{"compound": "Fr3CsPt2H4", "space_group": "Amm2", "system": "+3% biaxial strain in the (100) plane", "method": "DFT-PBEsol", "lowest optical phonon at the zone centre (negative if imaginary) [cm⁻¹]": 14.19}
{"compound": "TlInSeBr6", "space_group": "I-4, no. 82", "method": "evGW0@PBEsol", "theoretical band gap [eV]": 3.0}
{"compound": "BaGa3Sn", "space_group": "I4mm, no. 107", "method": "DFT-PBEsol", "density of states within about 0.2 eV of the Fermi level [states/eV per atom]": 0.261}
{"compound": "BaScGeF", "space_group": "P4/nmm, no. 129", "method": "DFT-r2SCAN", "density [g/cm³]": 4.487, "mean distance to the nearest neighbour [Å]": 2.703, "lattice constant a [Å]": 4.669, "lattice constant c [Å]": 9.300, "mean distance from the Sc site to its 4 nearest neighbours [Å]": 2.720}
{"compound": "CsRbZnS", "space_group": "F-43m, no. 216", "method": "DFT-r2SCAN", "volume [Å³ per atom]": 35}
{"compound": "Mg6CuZn", "space_group": "I4/mmm, no. 139", "method": "optB88-vdW", "density of states within about 0.2 eV of the Fermi level [states/eV per atom]": 0.357}
{"compound": "MgPtCu4", "space_group": "F-43m, no. 216", "method": "DFT-r2SCAN", "lattice constant a [Å]": 6.795, "density [g/cm³]": 10.03, "mean distance to the nearest neighbour [Å]": 2.539}
{"compound": "CdZnSe2", "space_group": "R3m", "system": "+2% biaxial strain in the (0001) plane, other dimensions held", "method": "Stillinger-Weber (force field)", "energy relative to the unstrained cell [meV/atom]": 9.377, "mean in-plane stress, positive in tension [GPa]": 2.907}
{"compound": "Ca2Pd", "space_group": "I4/mcm", "method": "DFT-PBEsol", "density [g/cm³]": 3.929, "mean distance to the nearest neighbour [Å]": 3.047, "lattice constant a [Å]": 7.142, "lattice constant c [Å]": 6.184, "mean distance from the Pd site to its 10 nearest neighbours [Å]": 3.056}
{"compound": "Sc2MgO4", "space_group": "R3m", "method": "RPA@r2SCAN", "formation energy [eV per atom]": -3.5}
{"compound": "Ga5AlP4As2", "space_group": "P3m1, no. 156", "system": "+2% uniaxial deformation along [11-20], cell otherwise fixed", "method": "DFT (LDA)", "theoretical band gap [eV]": 0.4}
{"compound": "Ba2CdIn2O6", "space_group": "C2/m, no. 12", "method": "r2SCAN+D3(BJ)-ATM", "lowest optical phonon at the zone centre (negative if imaginary) [cm⁻¹]": -113.7, "mean electronic relative permittivity": 4.492, "long-wavelength refractive index (mean over directions)": 2.119}
{"compound": "Mg2AuZn3", "space_group": "R-3m, no. 166", "method": "MACE-MPA-0 (machine-learned potential)", "bulk modulus [GPa]": 73}
{"compound": "beta-W", "method": "MACE-MPA-0 (machine-learned potential)", "lowest optical phonon at the zone centre (negative if imaginary) [cm⁻¹]": 71.06}
{"compound": "Al2BP2As", "space_group": "I-4m2, no. 119", "system": "+2% uniaxial deformation along [100], cell otherwise fixed", "method": "PBEsol+D3(BJ)", "theoretical band gap [eV]": 0.5}
{"compound": "CsK2Ag3Sb2", "space_group": "R-3m, no. 166", "method": "DFT (LDA)", "mean electron effective mass [electron masses]": 0.25}
{"compound": "Fe3GaAl2", "space_group": "P4/mmm, no. 123", "system": "(001) plane strained biaxially by -3.6%", "method": "AM05", "net magnetic moment [μB per atom]": 0.4}
{"compound": "InGaAlSb3", "space_group": "Cm", "method": "DFT (LDA)", "formation energy [eV per atom]": -0.1}
{"compound": "Pb4CdS3Se2", "space_group": "I4mm", "system": "+2.25% biaxial strain in the (110) plane, other dimensions held", "method": "DFT-HSE06", "theoretical band gap [eV]": 0.9}
{"compound": "TaRh", "space_group": "P4/mmm, no. 123", "method": "PET-OMAD-S (machine-learned potential)", "remark": "without LO-TO splitting", "highest zone-center phonon frequency [cm⁻¹]": 193}
{"compound": "zinc-blende ZnTe", "method": "LDA+SOC", "volume [Å³ per atom]": 27, "measured": "volume = 28.08 Å³/atom (diffraction)"}
{"compound": "Cd2ScGe", "space_group": "P4/mmm, no. 123", "method": "DFT-PBEsol", "bulk modulus [GPa]": 80}
{"compound": "Al6P5As", "space_group": "C222, no. 21", "method": "LAK", "hole mass (harmonic mean over directions) [m_e]": 0.372}
{"compound": "Li2AgSbS4", "space_group": "I-42m, no. 121", "method": "DFT-PBEsol", "static dielectric constant": 9}